{"formula": "W2AgPt", "sg": "Pmm2", "xc": "WC", "remark": "doubtful: it includes the strain energy of another functional's geometry", "formation energy [eV/atom]": 0.2}
{"formula": "Ta6CN2", "sg": "C2/m", "xc": "PET-OMat-S (machine-learned potential)", "formation energy [eV/atom]": -0.8}
{"formula": "ordered Ca0.5Sr0.5ZrO3", "sg": "P4/mmm", "xc": "r2SCAN", "formation energy [eV/atom]": -3.5}
{"formula": "NaCuO2", "sg": "P4/mmm", "xc": "SevenNet-l3i5 (machine-learned potential)", "formation energy [eV/atom]": -0.8}
{"formula": "CuSnP2", "sg": "I-42d", "xc": "PBEsol", "remark": "doubtful: it includes the strain energy of another functional's geometry", "formation energy [eV/atom]": 0.0}
{"formula": "HfSnSi2O8", "sg": "I-4m2", "xc": "r2SCAN", "remark": "doubtful: it includes the strain energy of another functional's geometry", "formation energy [eV/atom]": -2.9}
{"formula": "CdGeCS", "sg": "Pmm2", "xc": "PET-MAD-S 1.6 (machine-learned potential)", "formation energy [eV/atom]": 0.2}
{"formula": "Al2NP", "sg": "R3m", "xc": "TPSS", "formation energy [eV/atom]": -0.7}
{"formula": "Nb3CN2", "sg": "P-3m1", "xc": "PBEsol", "formation energy [eV/atom]": -1.0}
{"formula": "CdScS2Cl", "sg": "P2/m", "xc": "LDA", "formation energy [eV/atom]": -1.2}
{"formula": "PdNiGe2", "sg": "Pmc21", "xc": "PBE", "formation energy [eV/atom]": -0.4}
{"formula": "δ-TiH2", "sg": "Fm-3m", "xc": "LAK", "formation energy [eV/atom]": -0.5, "experiment": "formation enthalpy = -140 kJ/mol, or -0.483 eV per atom"}
{"formula": "Li2MgCo", "sg": "P-42m", "xc": "PBE", "formation energy [eV/atom]": 0.2}
{"formula": "CuInCr2Se6", "sg": "R3", "xc": "SevenNet-0 (machine-learned potential)", "remark": "doubtful: it relaxed to a cell whose proportions differ from the given one's by over 8%", "formation energy [eV/atom]": -0.4}
{"formula": "Mg2HfSnO6", "sg": "P4/mmm", "xc": "PBE", "formation energy [eV/atom]": -2.0}
{"formula": "ordered Hf0.5Ti0.5N", "sg": "P-6m2", "xc": "SevenNet-0 (machine-learned potential)", "formation energy [eV/atom]": -1.7}
{"formula": "CoCdSb2S2", "sg": "Pm", "xc": "LDA", "formation energy [eV/atom]": -0.3}
{"formula": "SnGe2S3", "sg": "Cm", "xc": "r2SCAN", "remark": "doubtful: it includes the strain energy of another functional's geometry", "formation energy [eV/atom]": -0.3}
{"formula": "AuBi3", "sg": "Pm-3m", "xc": "r2SCAN", "formation energy [eV/atom]": 0.3}
{"formula": "TiFeO2F2", "sg": "C2/c", "xc": "PBE+U", "formation energy [eV/atom]": -3.0}
{"formula": "Tl3I2Br", "sg": "P-6m2", "xc": "LDA", "formation energy [eV/atom]": -0.9}
{"formula": "Co3Fe2Ni", "sg": "Pmm2", "xc": "r2SCAN", "remark": "doubtful: it includes the strain energy of another functional's geometry", "formation energy [eV/atom]": 0.0}
{"formula": "ZrTa2N3", "sg": "P-3m1", "xc": "PBEsol", "formation energy [eV/atom]": -1.4}
{"formula": "alpha′-CoFe", "xc": "r2SCAN", "formation energy [eV/atom]": -0.2}
{"formula": "In5BN6", "sg": "P3m1", "xc": "PET-MAD-S 1.6 (machine-learned potential)", "formation energy [eV/atom]": 0.0}
{"formula": "C2Si3", "sg": "Imm2", "xc": "LDA", "formation energy [eV/atom]": 0.3}
{"formula": "Li2CdVF7", "sg": "Imma", "xc": "PBE+U", "formation energy [eV/atom]": -2.9}
{"formula": "MnFe2", "sg": "Cmmm", "xc": "PBE", "formation energy [eV/atom]": 0.1}
{"formula": "NbWSe4", "sg": "P-3m1", "xc": "PBE+D3(BJ)", "formation energy [eV/atom]": -0.7}
{"formula": "NbW3Se8", "sg": "Pm", "xc": "rev-vdW-DF2", "formation energy [eV/atom]": -0.5}
{"formula": "ordered In0.5GaAl0.5O3", "sg": "Cm", "xc": "MACE-MPA-0 (machine-learned potential)", "formation energy [eV/atom]": -2.2}
{"formula": "SbB5N6", "sg": "R32", "xc": "LDA", "remark": "doubtful: it includes the strain energy of another functional's geometry", "formation energy [eV/atom]": -0.7}